Calculated properties

[DFT (PBEsol)] rock salt CaS in Fm-3m: mean κ_lat (T = 300 K) = 27.59 W/(m K), κl,avg (300 K, no isotope scattering) = 29.63 W/(m K)
[DFT (PBEsol)] half-Heusler LiZnAs in F-43m: mean κ_lat (T = 300 K) = 6.473 W/(m K), κl,avg (300 K, no isotope scattering) = 6.634 W/(m K)
[PET-MAD-S 1.6 (machine-learned potential)] AlBN2 in P-4m2: mean κ_lat (T = 300 K) = 112.5 W/(m K), lattice contribution to the thermal conductivity normal to the c axis at 300 K = 123.8 W/(m K), lattice thermal conductivity in the c direction at 300 K = 89.98 W/(m K), κl,avg (300 K, no isotope scattering) = 115.4 W/(m K)
[PET-OMat-S (machine-learned potential)] BN in F-43m, -1.2% uniaxial strain along [110]: mean κ_lat (T = 300 K) = 799.9 W/(m K), κl,avg (300 K, no isotope scattering) = 1654 W/(m K); vs measured: unstrained BN (F-43m): thermal conductivity 760 W/(m K) (300 K)
[PET-MAD-S 1.6 (machine-learned potential)] MgHgSe2 in P3m1: mean κ_lat (T = 300 K) = 2.144 W/(m K), lattice contribution to the thermal conductivity normal to the c axis at 300 K = 2.460 W/(m K), lattice thermal conductivity in the c direction at 300 K = 1.514 W/(m K), κl,avg (300 K, no isotope scattering) = 2.177 W/(m K)
[PET-OMat-S+D3(BJ) (machine-learned potential)] LuBi2O4Br in P4/mmm: mean κ_lat (T = 300 K) = 6.255 W/(m K), lattice contribution to the thermal conductivity normal to the c axis at 300 K = 8.829 W/(m K), lattice thermal conductivity in the c direction at 300 K = 1.106 W/(m K), κl,avg (300 K, no isotope scattering) = 6.283 W/(m K)
[PET-MAD-S 1.6+D3(BJ) (machine-learned potential)] Mg3ZnO4 in Pm-3m: mean κ_lat (T = 300 K) = 23.46 W/(m K), κl,avg (300 K, no isotope scattering) = 24.64 W/(m K)
[PET-OMat-S (machine-learned potential)] cristobalite-type BAsO4, at 5 GPa: mean κ_lat (T = 300 K) = 43.26 W/(m K), lattice contribution to the thermal conductivity normal to the c axis at 300 K = 43.59 W/(m K), lattice thermal conductivity in the c direction at 300 K = 42.59 W/(m K), κl,avg (300 K, no isotope scattering) = 43.42 W/(m K)
[PET-OMat-S (machine-learned potential)] rhombohedral Al4C3, at 2 GPa: mean κ_lat (T = 300 K) = 25.12 W/(m K), lattice contribution to the thermal conductivity normal to the c axis at 300 K = 26.87 W/(m K), lattice thermal conductivity in the c direction at 300 K = 21.62 W/(m K), κl,avg (300 K, no isotope scattering) = 25.17 W/(m K)
[DFT (PBEsol)] zinc blende CdTe: mean κ_lat (T = 300 K) = 6.476 W/(m K), κl,avg (300 K, no isotope scattering) = 6.637 W/(m K); vs measured: thermal conductivity 0.06 W/(cm K) (300 K)
[PET-OMAD-S (machine-learned potential)] antifluorite Li2S in Fm-3m, at 1.5 GPa: mean κ_lat (T = 300 K) = 15.11 W/(m K), κl,avg (300 K, no isotope scattering) = 15.79 W/(m K)
[PET-MAD-S 1.6 (machine-learned potential)] rutile MgF2 in P42/mnm: mean κ_lat (T = 300 K) = 22.34 W/(m K), lattice contribution to the thermal conductivity normal to the c axis at 300 K = 18.52 W/(m K), lattice thermal conductivity in the c direction at 300 K = 29.98 W/(m K), κl,avg (300 K, no isotope scattering) = 22.70 W/(m K); vs measured: thermal conductivity 14.7 W/(m K) (polycrystal, hot-pressed), thermal conductivity 21 W/(m K) (single crystal, in the basal plane), thermal conductivity 30 W/(m K) (single crystal, along c)
[PET-OMAD-S+D3(BJ) (machine-learned potential)] InGaAlP3 in P3m1, +1.6% strain applied along the [0001] axis: mean κ_lat (T = 300 K) = 31.20 W/(m K), lattice contribution to the thermal conductivity normal to the c axis at 300 K = 35.31 W/(m K), lattice thermal conductivity in the c direction at 300 K = 22.97 W/(m K), κl,avg (300 K, no isotope scattering) = 31.71 W/(m K)
[PET-OMAD-S (machine-learned potential)] rock-salt ZnO in Fm-3m: mean κ_lat (T = 300 K) = 7.042 W/(m K), κl,avg (300 K, no isotope scattering) = 7.121 W/(m K); vs measured: ZnO (P63mc): thermal conductivity 54 W/(m K) (300 K, handbook value)
[PET-OMat-S (machine-learned potential)] CaMg2Sb2 in P-3m1, (0001) in-plane biaxial strain of -1.5%: mean κ_lat (T = 300 K) = 4.627 W/(m K), lattice contribution to the thermal conductivity normal to the c axis at 300 K = 4.584 W/(m K), lattice thermal conductivity in the c direction at 300 K = 4.711 W/(m K), κl,avg (300 K, no isotope scattering) = 4.674 W/(m K); vs measured: unstrained CaMg2Sb2 (P-3m1): thermal conductivity 4.55 W/(m K) (polycrystal, 295 K, laser flash)
[PET-OMat-S (machine-learned potential)] LiMgAs in F-43m: mean κ_lat (T = 300 K) = 8.686 W/(m K), κl,avg (300 K, no isotope scattering) = 8.849 W/(m K)
[DFT (PBEsol)] zinc-blende GaP in F-43m, at 2 GPa: mean κ_lat (T = 300 K) = 113.3 W/(m K), κl,avg (300 K, no isotope scattering) = 128.4 W/(m K); vs measured: GaP (cubic, F-43m) at ambient pressure: thermal conductivity 0.77 W/(cm K) (300 K)
[PET-MAD-S 1.6+D3(BJ) (machine-learned potential)] Al4SbP3 in P-43m: mean κ_lat (T = 300 K) = 43.51 W/(m K), κl,avg (300 K, no isotope scattering) = 44.61 W/(m K)
[PET-OMat-S (machine-learned potential)] half-Heusler TiNiSi, +1.2% strain applied along the [001] axis: mean κ_lat (T = 300 K) = 29.79 W/(m K), lattice contribution to the thermal conductivity normal to the c axis at 300 K = 30.13 W/(m K), lattice thermal conductivity in the c direction at 300 K = 29.13 W/(m K), κl,avg (300 K, no isotope scattering) = 33.87 W/(m K)
[PET-OMAD-S (machine-learned potential)] otavite (CdCO3) in R-3c, +1.5% uniaxial strain along [0001]: mean κ_lat (T = 300 K) = 3.623 W/(m K), lattice contribution to the thermal conductivity normal to the c axis at 300 K = 3.679 W/(m K), lattice thermal conductivity in the c direction at 300 K = 3.509 W/(m K), κl,avg (300 K, no isotope scattering) = 3.659 W/(m K)
[PET-OMat-S (machine-learned potential)] GaBP2 in P-4m2, at 3 GPa: mean κ_lat (T = 300 K) = 78.22 W/(m K), lattice contribution to the thermal conductivity normal to the c axis at 300 K = 85.88 W/(m K), lattice thermal conductivity in the c direction at 300 K = 62.91 W/(m K), κl,avg (300 K, no isotope scattering) = 86.03 W/(m K)
[PET-OMAD-S (machine-learned potential)] Cs2PtC2 in P-3m1: mean κ_lat (T = 300 K) = 4.266 W/(m K), lattice contribution to the thermal conductivity normal to the c axis at 300 K = 0.895 W/(m K), lattice thermal conductivity in the c direction at 300 K = 11.01 W/(m K), κl,avg (300 K, no isotope scattering) = 4.308 W/(m K)
[DFT (PBEsol)] zinc blende ZnSe: mean κ_lat (T = 300 K) = 19.48 W/(m K), κl,avg (300 K, no isotope scattering) = 20.52 W/(m K); vs measured: thermal conductivity 0.19 W/(cm K) (298 K)
[PET-OMat-S (machine-learned potential)] cubic ZnTe: mean κ_lat (T = 300 K) = 13.75 W/(m K), κl,avg (300 K, no isotope scattering) = 14.16 W/(m K); vs measured: thermal conductivity 0.18 W/(cm K) (300 K, lattice part)
[PET-MAD-S 1.6 (machine-learned potential)] zinc-blende BP in F-43m, at 6 GPa: mean κ_lat (T = 300 K) = 536.1 W/(m K), κl,avg (300 K, no isotope scattering) = 596.2 W/(m K); vs measured: BP (F-43m) at ambient pressure: thermal conductivity 490 W/(m K)
[PET-MAD-S 1.6 (machine-learned potential)] zinc-blende AlP in F-43m: mean κ_lat (T = 300 K) = 116.0 W/(m K), κl,avg (300 K, no isotope scattering) = 116.0 W/(m K); vs measured: thermal conductivity 92 W/(m K) (sphalerite, 300 K)
[PET-OMat-S+D3(BJ) (machine-learned potential)] GaAlSb2 in P-4m2, (001) in-plane biaxial strain of +2.25%: mean κ_lat (T = 300 K) = 29.17 W/(m K), lattice contribution to the thermal conductivity normal to the c axis at 300 K = 30.04 W/(m K), lattice thermal conductivity in the c direction at 300 K = 27.43 W/(m K), κl,avg (300 K, no isotope scattering) = 29.71 W/(m K)
[PET-MAD-S 1.6 (machine-learned potential)] BeTe in F-43m, (110) in-plane biaxial strain of +1.2%: mean κ_lat (T = 300 K) = 64.94 W/(m K), κl,avg (300 K, no isotope scattering) = 100.4 W/(m K)
[PET-OMAD-S (machine-learned potential)] 3R-CuAlO2: mean κ_lat (T = 300 K) = 49.21 W/(m K), lattice contribution to the thermal conductivity normal to the c axis at 300 K = 44.40 W/(m K), lattice thermal conductivity in the c direction at 300 K = 58.82 W/(m K), κl,avg (300 K, no isotope scattering) = 49.84 W/(m K); vs measured: thermal conductivity 3.5 W/(m K) (delafossite, 298 K), thermal conductivity 3.5 W/(m K) (delafossite, 298 K, bulk material)
[PET-MAD-S 1.6+D3(BJ) (machine-learned potential)] Zn3STe2 in I-4m2 (remark: doubtful): mean κ_lat (T = 300 K) = 13.55 W/(m K), lattice contribution to the thermal conductivity normal to the c axis at 300 K = 14.87 W/(m K), κl,avg (300 K, no isotope scattering) = 14.17 W/(m K)
[PET-OMat-S (machine-learned potential)] zinc blende GaAs in F-43m, (111) in-plane biaxial strain of -3%: mean κ_lat (T = 300 K) = 34.53 W/(m K), lattice contribution to the thermal conductivity normal to the c axis at 300 K = 34.25 W/(m K), lattice thermal conductivity in the c direction at 300 K = 35.09 W/(m K), κl,avg (300 K, no isotope scattering) = 35.26 W/(m K); vs measured: unstrained GaAs (F-43m): thermal conductivity 0.48 W/(cm K), or 48 W/(m K) (rounded guide value), thermal conductivity 46 W/(m K) (typical value); unstrained GaAs (zincblende, F-43m): thermal conductivity 0.45 W/(cm K) (300 K)
[PET-OMAD-S (machine-learned potential)] Ga3AlP4 in I-42m: mean κ_lat (T = 300 K) = 49.59 W/(m K), lattice contribution to the thermal conductivity normal to the c axis at 300 K = 50.77 W/(m K), lattice thermal conductivity in the c direction at 300 K = 47.26 W/(m K), κl,avg (300 K, no isotope scattering) = 51.05 W/(m K)